Computed values

Nb2W3Ni [C2], external pressure of 8 GPa / HSE06 hybrid DFT / computed band gap 0.00 eV
MgCN2 (magnesium carbodiimide) [R-3m], (11-20) in-plane biaxial strain of -0.5% / SCAN+rVV10 (remark: doubtful) / m_e* 0.93 mₑ
Nb8Tl [I4/mmm] / r²SCAN+SOC / DOS near E_F (about ±0.2 eV) 0.989 states/eV per atom
C15 NbCo2 / r2SCAN meta-GGA / volume 12.4 Å3/atom; vs experiment: volume = 12.95 Å³/atom (diffraction)
Ba2GaAgO4 [P4/mmm], in the Ba2ScAgO4 lattice / r2SCAN meta-GGA / G_VRH 32.21 GPa / VRH Young's modulus 82.80 GPa / elastic tensor component C11 99.68 GPa / elastic tensor component C12 38.17 GPa / elastic tensor component C13 45.21 GPa
LiLaSe2 [R-3m] / WC / m_e* 0.46 mₑ
CsRbSn2O3 [R-3m], +1.2% shear strain between [1-100] and [0001] / DFT (PBEsol) / m_h* (harmonic average over directions) 0.206 mₑ / strain energy 0.147 meV/atom / shear stress 0.161 GPa
InGaAsSb [P4/mmm], at 0.5 GPa / DFT-LDA / DOS near E_F (about ±0.2 eV) 0.524 states/eV per atom / mean Fermi speed 8.598 10⁵ m/s
ordered Sc0.2Al0.8N [Imm2] / PET-OMAD-S (machine-learned potential) / compression modulus 182 GPa
ordered Cd0.5Zn0.5Te [P-4m2], [110] axis strained uniaxially by +3% / PET-OMAD-S (machine-learned potential) / volume 31.2 Å3/atom
Pb2SnHgSe4 [P2/m] / MACE-MPA-0 (machine-learned potential) / formation enthalpy -0.40 eV atom⁻¹
Ta3Ge [I-4], +3% (001) biaxial strain, out-of-plane dimension fixed / DFT (PBEsol) / DOS near E_F (about ±0.4 eV) 0.680 states/eV per atom / strain energy 42.92 meV/atom / direction-averaged in-plane stress σ_ip (positive for tension) 12.75 GPa